Calculated properties

U3As2P [P-3m1]
functional: r2SCAN
calculated band gap: 0.0 eV

CdK₂SiS₄ [C2, monoclinic]
functional: r2SCAN+rVV10
formation energy: -1.1 eV per atom

ordered Cs₀.₅Rb₀.₅CrCl₃ [P2₁, monoclinic]
functional: r2SCAN
volume: 28 Å³ per atom

CoV2O6 [C2/m]
functional: PBE
density: 3.56 g/cm³
energy above competing phases: 17 meV/atom
cohesive energy: 5.82 eV/atom

MnTlIO₆ [P312, trigonal]
functional: r2SCAN
bulk modulus: 63 GPa

CuSe₂Br [P2₁/c, monoclinic]
functional: r2SCAN+rVV10
volume: 25 Å³ per atom

In₂Pd₃MgLi₂ [Pm, monoclinic]
functional: r2SCAN
magnetic moment: 0.0 μB per atom

Be₃CaSr₂Ge₃ [P6̄m2, hexagonal]
functional: r2SCAN
bulk modulus: 59 GPa

Tl2CN2 [C2/m]
functional: rev-vdW-DF2
formation energy: 0.1 eV per atom

Cs₂PoF₆ [Fm3̄m, cubic]
functional: r2SCAN
formation energy: -2.7 eV per atom

MgCl₂ [Pa3̄, cubic]
functional: r2SCAN
density: 2.61 g/cm³
energy above competing phases: 115 meV/atom
experimental value: MgCl2 (R-3m): density 2.3 g/cm³ (298 K)

Ti₂Cu₃O₆ [C2/m, monoclinic]
functional: r2SCAN
volume: 12 Å³ per atom

LiIO3 [P63]
functional: PBE
volume: 14 Å³ per atom
experimental value: volume 13.44 Å³/atom (diffraction)

BiAcLaI₅ [C2/m, monoclinic]
functional: r2SCAN+rVV10
density: 6.29 g/cm³
energy above competing phases: 36 meV/atom
cohesive energy: 3.82 eV/atom

Ba₄S₃Cl₂ [R3̄m, rhombohedral]
functional: r2SCAN
volume: 33 Å³ per atom

Ra2BaWO6 [I4/m]
functional: r2SCAN
density: 8.25 g/cm³
energy above competing phases: -11 meV/atom
cohesive energy: 5.85 eV/atom